MAX-phase Ti2CGe, uniaxial [0001] strain of +3% | PBEsol | calculated VBM–CBM gap 0.00 eV; vs experiment: unstrained Ti2CGe (P63/mmc): band gap 0 eV (a metal, no gap)
C (carbon), 2D sheet, in-plane uniaxial ε = -1%, ⊥ shortest lattice translation | revPBE (remark: doubtful: the k-mesh, or the interpolation on it, may be too coarse) | strain energy 2.892 meV atom⁻¹ | 2D uniaxial stress σ (positive in tension) -3.188 N/m
KAsSiO (R3m, rhombohedral) | PBEsol | effective mass of electrons 0.33 m₀
TlGaSeTe (R3m) | MACE-MPA-0+D3(BJ) (machine-learned potential) (remark: without LO-TO splitting) | maximum zone-center phonon frequency (no LO-TO splitting) 230 cm⁻¹
In2AlAs3 (I-4m2, tetragonal), (110)-plane biaxial strain: -2.4% | r2SCAN | mean atomic volume 25.8 Å³ per atom
WMoS2Se2, sheet, +3.2% uniaxial strain along a shortest lattice vector, other dimensions held | Stillinger-Weber (force field) | softest optical mode frequency at q = 0 (negative if unstable) 126.7 cm⁻¹
CdSn2ZnO4 (P4mm), on the lattice of MgSn2ZnO4 | PBE+D3(BJ) | directional harmonic mean hole mass ⟨1/m_h*⟩⁻¹ 0.545 m₀
inverse Heusler Mn2CoGe, uniaxial [001] strain of +0.5% | PBEsol (remark: doubtful) | magnetic moment per atom 0.75 μ_B/atom; vs experiment: unstrained Mn2CoGe (F-43m): saturation moment per atom 0.7475 μB (polycrystal, 5 K, SQUID)
P2-sodium cobalt oxide (P63/mmc, hexagonal) | PBEsol | formation energy -1.39 eV/atom
Pt2CoNi2Al5 (C2/m, monoclinic), uniaxial [010] strain of +1.6% | PBEsol | density of states within about 0.2 eV of the Fermi energy 0.431 states/eV per atom | strain energy 1.668 meV atom⁻¹ | longitudinal stress in uniaxial tension (+) or compression (−) 2.662 GPa
LaNi2P2 (I4/mmm) | WC | density of states within about 0.2 eV of the Fermi energy 0.388 states/eV per atom
K4RuIrO6 (C2, monoclinic) | SevenNet-l3i5 (machine-learned potential) (remark: without LO-TO splitting) | maximum zone-center phonon frequency (no LO-TO splitting) 517 cm⁻¹
Mg2CdZnO4 (P4mm, tetragonal) | PBEsol | incompressibility 156 GPa
GeSiO4 (I41md), +1% uniaxial strain along [110] | PBEsol | avg. transverse strain ε_T -0.308 %
InGaPAs (P-4m2, tetragonal), +1.5% biaxial strain parallel to (001), zero out-of-plane strain | PBEsol (remark: without LO-TO splitting) | maximum zone-center phonon frequency (no LO-TO splitting) 327 cm⁻¹
ScB3N4 (Imm2, orthorhombic), in the unit cell of AlB3N4 | LDA | density of states within about 0.2 eV of the Fermi energy 0.197 states/eV per atom
VS2 (vanadium disulfide), 2D sheet, ε_xx = +1.5%, other strain components zero, x ∥ shortest lattice vector | LDA | density of states within about 0.2 eV of the Fermi energy 0.916 states/eV per atom | spin polarization near the Fermi level -9.30 % | maximum atom-resolved spin moment 0.252 Bohr magnetons
In2GaAl3N6 (Cm, monoclinic) | PBE | minimum distance from Ga to its nearest neighbors 1.958 Å | longest Ga bond length in the first coordination shell 2.049 Å
YNbO4 (yttrium niobate) (Cmmm, orthorhombic) | LDA | calculated VBM–CBM gap 2.18 eV; vs experiment: YNbO4 (C2/c): optical gap 4.3 eV (luminescence excitation spectrum)
HfHg2 (Fd-3m, cubic) | PET-OMat-S (machine-learned potential) (remark: without LO-TO splitting) | maximum zone-center phonon frequency (no LO-TO splitting) 207 cm⁻¹
RuCoNi2Si8 (P2/m, monoclinic), (001)-plane biaxial strain: +2.4% | PBE | longest Ni bond length in the first coordination shell 2.432 Å | (001) out-of-plane strain -1.967 %
Zn2AsBr (R3m, rhombohedral), uniaxial [11-20] strain of +1.5% | PET-OMAD-S (machine-learned potential) | strain energy 1.191 meV atom⁻¹ | longitudinal stress in uniaxial tension (+) or compression (−) 0.970 GPa
hexagonal close-packed nickel, uniaxial [1-100] strain of +1.6% | MACE-MPA-0 (machine-learned potential) (remark: without LO-TO splitting) | maximum zone-center phonon frequency (no LO-TO splitting) 283 cm⁻¹
ordered Mg0.5Hg0.5S (P-4m2, tetragonal), (001)-plane biaxial strain: -1.2% | PBEsol (remark: without LO-TO splitting) | maximum zone-center phonon frequency (no LO-TO splitting) 348 cm⁻¹